Simulation summary

Compound & Space group & System & Functional & Remark & Result & lab value \\
\hline
Hf$_{2}$PtS$_{5}$Se & P3m1 & - & RS-DDH & - & calculated largest E$_{g}$ near the Fermi energy 1.024 eV; calculated energy gap between occupied and unoccupied states 1.024 eV & - \\
NiTi & Pnma & - & PBEsol & - & cell volume per atom 13.1 Å^3/atom & NiTi (P21/m): volume 13.68 Å³/atom (diffraction) \\
NbRh5In4 & P4/mmm & (110) surface, 8.6 Å film & HSE06 & doubtful: it includes the strain energy of another functional's geometry & γ$_{surf}$ 1.48 J/m2 & - \\
Ni$_{5}$GaSe$_{2}$ & - & neutral Se antisite on the Ga site in a sheet, 32-atom simulation cell, with respect to the elemental phases & r²SCAN+rVV10 & doubtful: it includes the strain energy of another functional's geometry & formation energy 2.08 eV & - \\
ScCuAlIn & Pmmm & - & HSE06 & - & electronic DOS in a window of about ±0.4 eV centered on the Fermi energy 0.446 states/eV per atom & - \\
BaPdSn & P2$_{1}$3 & (110)-oriented surface, film thickness 10.0 Å & HSE06 & - & calculated E$_{gap}$ 0.00 eV & - \\
Sc$_{2}$H$_{2}$ClBr$_{3}$ & P3m1 & S-on-Br substitution (site 3 of 3), substitution level 1/12 & MACE-MPA-0+D3(BJ) (machine-learned potential) & - & ΔE$_{sub}$ 0.96 eV & - \\
Ag$_{4}$SbSe$_{4}$ & C2/m & (110)-oriented surface, film thickness 11.0 Å & r2SCAN & - & electronic DOS in a window of about ±0.2 eV centered on the Fermi energy 0.296 states/eV per atom & - \\